compound	space group	system	measured	method	remark	result
tetragonal Zn5S2Se3	No. 119	+1.5% biaxial strain in the (100) plane, other dimensions held	ZnS0.4Se0.6 (alloy, F-43m): band gap = 2.83 eV (film, optical transmittance)	r2SCAN	-	calculated band gap 1.77 eV
SiCO4	P21	-	-	PBE	doubtful: it includes the strain energy of another functional's geometry	formation energy -1.79 eV/atom
Sn8STe7	Pmmm	-1% biaxial strain in the (100) plane	-	PBEsol	-	volume 29.5 Å³/atom
monoclinic GaAlO3	No. 8	-4.5% biaxial strain in the (001) plane	GaAlO3 (alloy, R-3c): band gap = 6.45 eV (film, XPS energy-loss onset)	GLLB-SC	-	calculated smallest direct gap 6.294 eV
orthorhombic TiNbGe2	No. 38	-	-	PBEsol	-	formation energy -0.41 eV/atom
Ga4AsSb3	Fmm2	Amm2 order with 50% unlike pairs	-	r2SCAN	-	formation energy -0.27 eV/atom
monoclinic InGaNSb	No. 8	on the lattice of InAlNSb	-	rVV10	doubtful	density of states within about 0.2 eV of the Fermi level 0.236 states/eV per atom
Zn4SiS6	Cc	-	-	SevenNet-l3i5 (machine-learned potential)	without LO-TO splitting	highest zone-center phonon 546 cm-1
orthorhombic W2IrAg	No. 25	-	-	revTPSS	-	volume 15.1 Å³/atom
WC-type niobium(III) nitride	No. 187	+2% biaxial strain in the (0001) plane, other dimensions held	-	optB88-vdW	-	density of states within about 0.2 eV of the Fermi level 0.130 states/eV per atom; energy relative to the unstrained cell 20.45 meV/atom; mean in-plane stress, positive in tension 14.03 GPa
monoclinic scandium orthoaluminate	No. 8	-	-	vdW-DF2	-	electron effective mass 2.34 m_e
Ag3Pt	Pm-3m	-	-	PBE	-	mean Fermi velocity 8.540 10⁵ m/s; Drude plasma energy (mean over directions) 6.771 eV; resistivity times mean free path, ρλ (mean over directions) 10.66 10⁻¹⁶ Ω m²